Simulation summary

compound & space group & experiment & method & atomic volume [Å³ per atom] \\
\hline
Ir3Al4 & R-3m & - & r2SCAN meta-GGA & 15 \\
Sb2Te3 & C2/m & Sb2Te3 (R-3m): volume = 31.97 Å³/atom (302 K, diffraction) & r2SCAN+D4 & 34 \\
cubic KSbO3 & Fd-3m, No. 227 & KSbO3 (R-3): volume = 15.11 Å³/atom (diffraction) & r2SCAN+rVV10 & 14 \\
monoclinic Ag16Cd7NiSi8O32 & C2, No. 5 & - & r2SCAN meta-GGA & 13 \\
orthorhombic Si64C & Cmm2, No. 35 & - & r2SCAN meta-GGA & 20 \\
orthorhombic ZrNb2C & Cmmm, No. 65 & - & r2SCAN+rVV10 & 16 \\
monoclinic RhBiSb & P2_1/c, No. 14 & - & r2SCAN+rVV10 & 23 \\
orthorhombic NaSbClF3 & Pbca, No. 61 & - & r2SCAN meta-GGA & 18 \\